When the (110) surface of HfWO4 in I41md (9.6 Å film) is calculated with WC (remark: doubtful: it includes the strain energy of another functional's geometry), the surface energy is 1.45 J/m2.
When GaIrMgTi in F4̄3m, #216 is calculated with r2SCAN+D3(BJ)+SOC (remark: doubtful), the electron effective mass is 1.10 m_e.
We ran DFT-r2SCAN on NaIBr2 in P63/mmc and found that its formation energy is -1.06 eV/atom.
We ran DFT-r2SCAN on a neutral N vacancy (site 6 of 6) in Sc3AlN4 in P2/m (32-atom cell) and found that its mean outward shift of the defect site's first shell of neighbours is 0.056 Å and its largest shift of a host atom is 0.071 Å.
When AgAsLi₂SSe₃ in Cm, #8 is calculated with DFT-PBEsol, the electron effective mass is 0.37 m_e.
We ran DFT-HSE06 on a (001)-oriented surface of AgAu₂Cu₂Pd₂ in C2/m, #12 (thickness t = 5.9 Å) and found that its computed band gap is 0.00 eV.
When Co₂GaZr₂ in C2/m, #12 is calculated with DFT-PBEsol (remark: doubtful: it relaxed to a cell whose proportions differ from the given one's by over 8%), the density of states within about 0.4 eV of the Fermi level is 0.963 states/eV per atom.
When the (100) surface of Pd5Ni2 in I4/mmm (4.0 Å film) is calculated with DFT-PBEsol, the density of states within about 0.2 eV of the Fermi level is 1.787 states/eV per atom, the spin polarisation near the Fermi level is -46.14 % and the largest spin moment on one atom is 0.948 μB.
When a neutral Ga vacancy (site 4 of 4) in Ga8P7As in R3 (32-atom cell, from the pure elements) is calculated with DFT (LDA) (remark: doubtful: it includes the strain energy of another functional's geometry), the formation energy is 2.89 eV.
We ran DFT (LDA) on MnAu8Cu2 in C2/m and found that its computed band gap is 0.00 eV.
We ran PET-MAD-S 1.6 (machine-learned potential) on Hf₂MoPd in Fm3̄m, #225 and found that its shear modulus (Hill average) is 85.97 GPa, its Young's modulus (Hill average) is 217.1 GPa, its elastic constant C11 is 247.7 GPa, its elastic constant C12 is 105.0 GPa, its elastic constant C44 is 97.39 GPa and its Poisson's ratio (Hill average) is 0.263.
When GeSc₃Te₂ in C2/c, #15 is calculated with DFT-r2SCAN, the lattice constant a is 7.142 Å, the lattice constant b is 12.19 Å, the lattice constant c is 7.039 Å, the density is 5.328 g/cm³, the mean distance to the nearest neighbour is 2.797 Å and the β of the conventional cell is 109.8 °.
We ran DFT-PBEsol on a neutral Zr vacancy in Zr3SnTe8 in P63mc (24-atom cell) and found that its density of states within about 0.4 eV of the Fermi level is 0.402 states/eV per atom.
We ran r2SCAN+rVV10 on a (110)-oriented surface of Ni₃Rb₂S₄ in Fmmm, #69 (thickness t = 5.0 Å) and found that its electron affinity is 2.93 eV.
When HfTiC2 in R3m is calculated with DFT-r2SCAN, the lattice constant a is 3.182 Å and the lattice constant c is 62.05 Å.
When Hf₅N₈Sc₃ in R3̄m, #166 is calculated with HLE17, the density of states within about 0.4 eV of the Fermi level is 0.285 states/eV per atom.
We ran DFT-r2SCAN on half-Heusler BiNiSc in F4̄3m, #216 and found that its lattice constant a is 6.210 Å, its density is 8.672 g/cm³, its mean distance to the nearest neighbour is 2.689 Å and its shortest distance between two atoms is 2.689 Å. Experiment gives BiNiSc (F-43m) a = 6.182 Å (powder XRD).
We ran optB88-vdW on a (101̄0)-oriented surface of Ga₃PtSn₂Y₃ in P6̄2m, #189 (thickness t = 6.3 Å) (remark: doubtful) and found that its work function is 3.57 eV.
We ran optB88-vdW on La₃P₂Rh₉ in P3̄m1, #164 and found that its density of states within about 0.4 eV of the Fermi level is 0.628 states/eV per atom.
When AgPt₈ in P3̄1m, #162 is calculated with DFT-r2SCAN, the volume is 15.4 Å³/atom.
When Ga incorporated on the Si sublattice in O₇P₂Si in P2₁/c, #14 (1-in-4 replacement) is calculated with DFT-r2SCAN, the lattice constant a is 4.361 Å, the lattice constant b is 7.228 Å, the lattice constant c is 6.346 Å, the mean distance from the doped site to its 6 nearest neighbours is 1.930 Å and the change in volume per atom is 3.168 %.
When Cd incorporated on the vanadium sublattice in alpha-O₈V₂Zn₃ (1-in-4 replacement) is calculated with r2SCAN+rVV10, the net spin moment of the cell is 2.998 μB and the largest spin moment on one atom is 0.714 μB.
When the (100) surface of Pt8Al in I4/mmm (12.4 Å film) is calculated with HSEsol (remark: doubtful: it includes the strain energy of another functional's geometry), the surface energy is 2.50 J/m2.
We ran BLYP on Co₂Ge₂VW in Pmn2₁, #31 and found that its density of states within about 0.4 eV of the Fermi level is 0.791 states/eV per atom.
We ran DFT-PBEsol on Se incorporated on the S sublattice (next to 2 Hf and 1 Zr) in a sheet of Hf₃S₈Zr (1-in-24 replacement) and found that its computed widest gap near the Fermi level is 0.988 eV and its computed gap between filled and empty levels is 0.988 eV.
We ran DFT-r2SCAN on CoNi₂W in I4/mmm, #139 (remark: doubtful: the cells may be in different spin or electronic states, so their differences needn't come from the stated change) and found that its density of states within about 0.2 eV of the Fermi level is 0.783 states/eV per atom.
When Cd₃Hg₂S₅ in Imm2, #44 is calculated with Stillinger-Weber (force field), the bulk modulus is 64 GPa.
When a neutral Au vacancy in Cs2Au2SnS4 in Fddd (36-atom cell) is calculated with DFT-PBEsol (remark: doubtful: it relaxed to a cell whose proportions differ from the given one's by over 8%), the net spin moment of the cell is 0.982 μB and the largest spin moment on one atom is 0.154 μB.
When OSn in Pca2₁, #29 is calculated with DFT-HSE06, the computed widest gap near the Fermi level is 2.261 eV and the computed gap between filled and empty levels is 2.261 eV. Experiment gives OSn (P4/nmm) a band gap of 0.7 eV.
We ran optB88-vdW on Tl incorporated on the In sublattice in InO₃Y in P6₃cm, #185 (1-in-6 replacement) (remark: doubtful: it includes the strain energy of another functional's geometry) and found that its substitution energy is 2.41 eV.
We ran DFT-r2SCAN on a (010)-oriented surface of Ca₃Ge₄Zn₂ in C2/m, #12 (thickness t = 4.2 Å) and found that its work function is 3.20 eV.
When AlAsGaN in Pmn2₁, #31 is calculated with OFR2, the density of states within about 0.2 eV of the Fermi level is 0.074 states/eV per atom.